First-principles data

[HISS] Ti2IrAl5 intermetallic (C2/m): mean atomic volume = 15 Å3/atom
[vdW-DF3-opt1] AgCu2PSe4 (I-42m): mean atomic volume = 21 Å3/atom
[DFT-r2SCAN] gold copper oxide (AuCuO) (P21/m): mean atomic volume = 15 Å3/atom
[DFT-HSE06] Zn2SeO (P-4m2): mean atomic volume = 17 Å3/atom
[DFT-r2SCAN] barium tungsten oxide (BaW2O4) (I41/amd): mean atomic volume = 13 Å3/atom
[BEEF-vdW] Ta2CSeTe (P3m1): mean atomic volume = 19 Å3/atom
[DFT-PBEsol] RhCu5 (P4/mmm): mean atomic volume = 12 Å3/atom
[DFT-PBEsol] Cu12Zn3Sn intermetallic (P4/mmm): mean atomic volume = 12 Å3/atom
[PET-OMAD-S (machine-learned potential)] Cs2CaCd2S4 (C2/m): mean atomic volume = 28 Å3/atom
[DFT-HSE06] UFe3B2 (P6/mmm), +4.5% biaxial strain in the (0001) plane: mean atomic volume = 11 Å3/atom [measured: unstrained UFe3B2 (P6/mmm): volume = 11.04 Å³/atom (diffraction)]
[DFT-PBEsol] Ga6AlP6As (R3m), at 4 GPa: mean atomic volume = 20 Å3/atom
[PET-OMat-S (machine-learned potential)] silver phosphide (Ag3P11) (Cm), -1% biaxial strain in the (100) plane: mean atomic volume = 21 Å3/atom [measured: unstrained Ag3P11 (Cm): volume = 20.31 Å³/atom (diffraction)]
[DFT (LDA)] Y3Tl intermetallic (Pm-3m), +1.5% biaxial strain in the (111) plane: mean atomic volume = 27 Å3/atom
[optPBE-vdW] Cu2Se (P-3m1): mean atomic volume = 16 Å3/atom [measured: Cu2Se (F-43m): volume = 16.60 Å³/atom (diffraction)]
[DFT-PBEsol] cesium rubidium copper fluoride (Cs2RbCuF6) (Fm-3m): mean atomic volume = 19 Å3/atom
[SevenNet-0 (machine-learned potential)] Pt7In3 intermetallic (C2/m), -1.6% uniaxial strain along [010]: mean atomic volume = 17 Å3/atom
[MACE-MPA-0 (machine-learned potential)] NpBi2 intermetallic (Cmce): mean atomic volume = 30 Å3/atom
[DFT-HSE06] hafnium cobalt germanide (HfCo4Ge3) (I4/mmm) (remark: doubtful: it relaxed to a cell whose proportions differ from the given one's by over 8%): mean atomic volume = 13 Å3/atom
[PET-MAD-S 1.6 (machine-learned potential)] Li4CuBr5 (R3m), +1% uniaxial strain along [11-20]: mean atomic volume = 24 Å3/atom
[DFT (LDA)] lead cadmium sulfide (Pb2CdS3) (I4/mmm), +1.5% biaxial strain in the (110) plane: mean atomic volume = 24 Å3/atom
[DFT-PBEsol] Mn2Fe2Pd3 intermetallic (Imm2) (remark: doubtful): mean atomic volume = 13 Å3/atom
[r2SCAN0] B4NP2As (P3m1), at 2.5 GPa: mean atomic volume = 10 Å3/atom
[EAM (force field)] Cu8AgAu intermetallic (P2/m): mean atomic volume = 13 Å3/atom
[DFT-r2SCAN] V2Pd intermetallic (Cmmm): mean atomic volume = 14 Å3/atom